formula & space group & method & cell volume per atom [A^3/atom] & observed \\
\hline
SrZnSb$_{2}$ & Imm2 & DFT (r2SCAN) & 28 & SrZnSb2 (Pnma): volume 28.08 Å³/atom (diffraction) \\